At the r2SCAN+rVV10 level, pyrite-type RuTe2 shows an average volume per atom of 22.0 Å³ per atom. Experiment gives RuTe2 (Pa-3) a volume of 21.75 Å³/atom (diffraction).

At the r2SCAN meta-GGA level, cubic RbNiF3 shows a magnetization M of 0.00 μB/atom. In the lab, RbNiF3 (6H hexagonal perovskite, P63/mmc) shows a saturation moment per atom of 0.152 μB (4.2 K).

At the HSE06 hybrid DFT level, ordered Na0.5Li0.5F (R-3m) shows a computed direct gap E_g^dir of 9.62 eV.

According to r2SCAN+U, CuFeF6 (R-3) has a density of 4.07 g/cm3 and a ΔE vs. competing phases of -15 meV atom⁻¹.